Simulation summary

We ran r2SCAN+rVV10 on Cr2TeO6 (P-31m) and found that its maximum atomic magnetic moment μ_max is 2.28 Bohr magnetons, its μ_0M_s is 0.00 T and its energy by which FM order is favored over the best competing order is -168.3 meV per magnetic atom. As measured, Cr2TeO6 (P42/mnm) has an ordered moment of 2.45 μB (powder, for Cr, 4.2 K, neutron diffraction).
We ran PBEsol+DMFT at 600 K with a fixed double counting on LaTiN2 (P4/nmm) (double counting: fixed, bands: pbesol, kelvin: 600) and found that its magnetic-ion contribution to the states at the poorer edge of the DMFT gap (0 if there is no gap or a wide band sets it) is 0.00 %.
When V2AsSe (P-6m2) is calculated with r2SCAN+rVV10, the enthalpy of formation is -0.8 eV per atom.
We ran r2SCAN+rVV10 on Co2Sb2Se5 (Pmn21) and found that its volume per atom is 21 Å³/atom.
When Ti3W4B8 (Imm2) is calculated with DFT-r2SCAN, the enthalpy of formation is -0.8 eV per atom.
We ran r2SCAN+rVV10 on MgTe (P42/mmc) and found that its volume per atom is 33 Å³/atom. In experiments on MgTe (P63mc), the volume is 33.00 Å³/atom (diffraction).
When ScWCu2C (C2/m) is calculated with PET-MAD, harmonic, on a structure that the potential relaxed and DFT didn't, the MLIP-predicted lowest ω_opt(Γ) (< 0 if imaginary) is 13 cm⁻¹, the highest Γ-point phonon frequency without LO-TO splitting (machine-learning potential) is 728 cm⁻¹, the lowest phonon frequency at cell-doubling wavevectors from a machine-learning potential (negative if imaginary) is -38 cm⁻¹, the imaginary soft-mode frequency from an ML potential (most negative value, 0 if none) is -38 cm⁻¹ and the phonon ω_max (MLIP) is 732 cm⁻¹.
When Mg2Ti2Se5 (P1) is calculated with r2SCAN+rVV10 (remark: the magnetic order is undecided), the magnetic moment is 0.1 μ_B/atom.